Computed values

PrPt₃B in P4mm, no. 99 by r2SCAN -> modulus of rigidity 66 GPa, elastic modulus (E) 176 GPa
Sc₃SiSe₂ in C2/c, no. 15 by r2SCAN -> modulus of rigidity 57 GPa, elastic modulus (E) 140 GPa
B2 ScAg by r2SCAN -> modulus of rigidity 34 GPa, elastic modulus (E) 90 GPa
antifluorite magnesium stannide in Fm3̄m, no. 225 by r2SCAN -> modulus of rigidity 37 GPa, elastic modulus (E) 87 GPa [measured: shear modulus 34.2 GPa (single crystal, isotropic average of measured single-crystal elastic constants)]
Sc3Pt2In3 in P-62m by r²SCAN+rVV10 -> modulus of rigidity 49 GPa, elastic modulus (E) 128 GPa
Ag8Nb(BC4N4)7(CN)4 in R3 by r2SCAN -> modulus of rigidity 3 GPa, elastic modulus (E) 7 GPa
Hg₈Zn₃NiTe₁₂ in P1, no. 1 by r²SCAN+rVV10 -> modulus of rigidity 13 GPa, elastic modulus (E) 36 GPa
Ce₆YO₁₂ in R3̄, no. 148 by r2SCAN -> modulus of rigidity 64 GPa, elastic modulus (E) 167 GPa
liebenbergite (nickel(II) orthosilicate) by r²SCAN+U -> modulus of rigidity 81 GPa, elastic modulus (E) 208 GPa [measured: shear modulus 80.7 GPa (olivine, single crystal, 298 K, Hill average of single-crystal constants, Brillouin scattering)]
Sr₄Ga₆O₁₂Se in I4̄3m, no. 217 by r2SCAN -> modulus of rigidity 20 GPa, elastic modulus (E) 56 GPa
sulvanite-type Cu₃NbTe₄ by r²SCAN+rVV10 -> modulus of rigidity 12 GPa, elastic modulus (E) 33 GPa
Ta11PtSi24 in C2 by r2SCAN -> modulus of rigidity 137 GPa, elastic modulus (E) 331 GPa